Simulation summary

[r2SCAN] Pd5In8 (Pm-3m): V/N = 20 Å3/atom
[HSE06] WLa2O6 (P212121): computed electronic band gap = 4.9 eV
[HSE06] W3TaCuO12 (P-1): computed electronic band gap = 1.3 eV
[r2SCAN+rVV10] AuCs2 (P63/mmc), (11-28) surface: vacuum work function = 2.0 eV
[DD-r2SCANH with spin-orbit coupling] Sr2C3 (C2/m): computed electronic band gap = 1.9 eV
[r2SCAN+rVV10] RbSc4B6O2 (R-3m): heat of formation = -1.5 eV atom⁻¹
[r2SCAN+rVV10] Nb4Tl5Se8 (Pm): crystal density = 8.02 g/cm3, E_coh per atom = 4.34 eV atom⁻¹, density of states at the Fermi energy = 0.196 per eV per atom
[r2SCAN] Sn3Cu3Ir4Zr4Sc3Sb4 (C2), (112) surface (remark: may be polar): surface energy per unit area = 1.6 J/m2
[r2SCAN] Sn2ZnSr5N2 (P4/mmm), (001) surface (remark: on the Sr2N side of (001), N next to Sr, H to N and Sr): r2SCAN activation energy for dissociation of adsorbed NH3 = 0.08 eV, transition-state energy ETS for dissociative adsorption of NH3 (r²SCAN) = -0.54 eV
[HSE06] Bi2Cs4O5 (P21/m): computed lowest direct bandgap = 3.32 eV
[r2SCAN] V15IrTiMg31O72 (P3): crystal density = 4.05 g/cm3, signed distance to the hull of all other phases (positive above) = 76 meV per atom, E_coh per atom = 5.58 eV atom⁻¹
[r2SCAN] V3C (Cmcm), (021) surface: surface energy per unit area = 2.8 J/m2
[r2SCAN] CeLi6K2O6 (R-3): modulus of rigidity = 30 GPa, tensile modulus = 73 GPa
[r2SCAN] AgPS (Pnma): V/N = 21 Å3/atom
[r2SCAN] BeGeAs2 (Pca21): heat of formation = -0.2 eV atom⁻¹
[HSE06] Be2ZnMgSe4 (I-4): computed lowest direct bandgap = 3.60 eV
[r2SCAN+rVV10] MgCdS2 (Pna21), (100) surface: surface energy per unit area = 0.6 J/m2
[r2SCAN] MgCs2O2 (Ibam): crystal density = 4.63 g/cm3, signed distance to the hull of all other phases (positive above) = 56 meV per atom, E_coh per atom = 3.55 eV atom⁻¹
[r2SCAN0] Y4AlO6(AsO4) (Cc): computed lowest direct bandgap = 6.68 eV, computed SOC-corrected band gap = 6.66 eV, crystal density = 4.63 g/cm3
[r2SCAN] Pb3Ir4O14 (R-3m): incompressibility = 164 GPa
[r2SCAN] B2AsP (Pna21), (100) surface: surface energy per unit area = 1.4 J/m2
[HSE06] Li3MgZnAl7Sb4Te8 (P1): computed electronic band gap = 2.0 eV
[r2SCAN+rVV10] In10MgSe10S6 (R3m): heat of formation = -0.8 eV atom⁻¹
[r2SCAN] Hf4AuTe8 (P3m1): V/N = 31 Å3/atom
[HSE06] SrO (P63/mmc): computed lowest direct bandgap = 4.85 eV, computed SOC-corrected band gap = 4.70 eV, crystal density = 5.05 g/cm3, signed distance to the hull of all other phases (positive above) = 34 meV per atom; vs experiment: SrO (NaCl structure, Fm-3m): smallest direct gap 5.79 eV (2 K, at X); SrO (cubic, Fm-3m): density 5.1 g/cm³ (298 K); SrO (rocksalt, Fm-3m): band gap 6.1 eV (powder, O K-edge XES and XAS)
[HSE06+D3] WKCsS4 (Pnma): net magnetic moment μ = 0.0 Bohr magnetons per atom
[r2SCAN] Ga4Ni5Co2Sb4 (R-3m), (01-111) surface (remark: on (0 1 −1 11), next to Co): r2SCAN E_act for surface dissociation of CH4 (gas-phase initial state) = 0.96 eV, transition-state energy ETS for dissociative adsorption of CH4 (r²SCAN) = 0.96 eV
[r2SCAN] GaCu2S3 (Imm2): heat of formation = -0.6 eV atom⁻¹
[r2SCAN] ZnBiBa2O6 (Fm-3m): incompressibility = 109 GPa
[r2SCAN+rVV10] CdAcSbSe (Pmmn), (112) surface: surface energy per unit area = 0.7 J/m2
[r2SCAN] NiBa2Ge2 (Pbcm): incompressibility = 38 GPa
[r2SCAN] La3Ga3Mo2O12 (Ia-3d): V/N = 13 Å3/atom